| crystal | space group | case | method | result | measured |
|---|---|---|---|---|---|
| half-Heusler TiRhSb | - | - | r2SCAN | calculated smallest valence-to-conduction band gap at the same k-point 1.836 eV | - |
| rhombohedral RbK4AuBi2 | No. 166 | - | r2SCAN | calculated smallest valence-to-conduction band gap at the same k-point 1.000 eV | - |
| chalcopyrite MgSiAs2 | No. 122 | under biaxial strain of +1.6% in the (100) plane | HSE06 | calculated smallest valence-to-conduction band gap at the same k-point 1.937 eV | unstrained MgSiAs2 (I-42d): band gap 1.83 eV |
| orthorhombic CdBe3Te4 | No. 25 | - | HSE06 | calculated smallest valence-to-conduction band gap at the same k-point 2.425 eV; hole effective mass (harmonic mean over directions) 0.350 mₑ; VRH shear modulus G 32.04 GPa; Hill Young's modulus E_H 80.24 GPa; ν_H 0.252; polycrystalline P-wave velocity 4.246 km/s | - |